Computed values

| compound | space group | system | functional | remark | result | experimental value |
|---|---|---|---|---|---|---|
| BaCu3PaSe5 | C2/m, #12 | - | DFT-r2SCAN | - | volume per atom 25.0 Å³/atom | - |
| Zr10IrVO24 | P1, #1 | - | r2SCAN+U | - | B0 192 GPa | - |
| Rb3MnRh2Hf4O14 | P-1, #2 | - | DFT-r2SCAN | - | B0 63 GPa | - |
| G-phase Zr6Pd16Si7 | - | (311) surface | DFT-r2SCAN | - | surface energy 1.93 J/m2 | - |
| LiLa7Ta7IO32 | P1, #1 | (100) surface | DFT-r2SCAN | - | surface energy 0.82 J/m2 | - |
| Pt4AgAu | P3m1 | - | DFT-r2SCAN | - | density 18.90 g cm⁻³; signed distance to the hull of all other phases (positive above) 31 meV atom⁻¹; cohesive energy of the solid 4.84 eV per atom; D(EF) 1.07 per eV per atom | - |
| β-gallium(III) selenide | - | - | r2SCAN+rVV10 | - | formation energy -0.69 eV per atom | Ga2Se3 (cubic, F-43m): formation enthalpy -408.8 kJ/mol (298 K) |
| Ta2C | P-3m1 | (01-11) surface | DFT-PBEsol | - | surface energy 3.21 J/m2 | - |
| Ti2W3N6 | P6_3/mcm, #193 | O as a dilute alloying solute | DFT-r2SCAN | - | E_sol(O_N) -2.40 eV; solution energy of O on the N site at saturation 1.09 eV; misfit volume of substitutional oxygen on the nitrogen sublattice 0.6 Å³ | - |
| La2WO6 | P212121 | - | DFT-HSE06 | - | volume per atom 14.8 Å³/atom | La2WO6 (Pmn21): volume 15.04 Å³/atom (298 K, diffraction) |
| AcAs | Fm-3m, #225 | - | r2SCAN+rVV10 | - | density 7.59 g cm⁻³; signed distance to the hull of all other phases (positive above) -429 meV atom⁻¹; cohesive energy of the solid 5.23 eV per atom | - |
| La5YSc4Al5SiO23N | C2, #5 | - | DFT-HSE06 | - | formation energy -3.40 eV per atom | - |
| Mg4Co2TiO8 | I4/mmm, #139 | - | DFT-r2SCAN | - | net spin moment 0.00 Bohr magnetons per atom | - |
| Ba4Lu2ScHO7I2 | I4mm, #107 | - | DFT-r2SCAN | - | formation energy -2.97 eV per atom | - |
| Cu2Th3S7 | P1, #1 | - | DFT-r2SCAN | - | rigidity modulus 24 GPa; modulus of elasticity 66 GPa | - |
| Na5TlCo2Hf2V6O24 | C2 | - | DFT-r2SCAN | - | rigidity modulus 33 GPa; modulus of elasticity 87 GPa | - |
| Ni6Ga2O7 | Fm-3m | - | DFT-r2SCAN | the magnetic order is undecided | max. atomic moment 1.36 μ_B; magnetization 0.00 T; Fermi-level spin polarization magnitude 0.00 % | - |
| wolframite-type nickel tungstate | - | (110) surface | r2SCAN+U | - | surface energy 1.00 J/m2 | - |
| CrZr2V2O12 | Pbcn, #60 | - | DFT-r2SCAN | - | density 3.01 g cm⁻³; signed distance to the hull of all other phases (positive above) -5 meV atom⁻¹; cohesive energy of the solid 6.20 eV per atom | - |
| MgNi4As2 | P42/mnm | (301) surface, no spin | DFT-r2SCAN | - | WF 4.19 eV | - |
| Ca3Mg5F16 | C2/c, #15 | - | r2SCAN+rVV10 | - | B0 96 GPa | - |
| Mg29In2Te32 | P-42m, #111 | - | DFT-HSE06 | - | calculated energy band gap 1.84 eV | - |
| Cu24Ge7Se | Imm2, #44 | - | DFT-r2SCAN | - | density 8.75 g cm⁻³; signed distance to the hull of all other phases (positive above) 52 meV atom⁻¹; cohesive energy of the solid 3.82 eV per atom; D(EF) 0.24 per eV per atom | - |
| Te6S3O20 | Pm | - | r2SCAN+D4 | - | rigidity modulus 20 GPa; modulus of elasticity 51 GPa | - |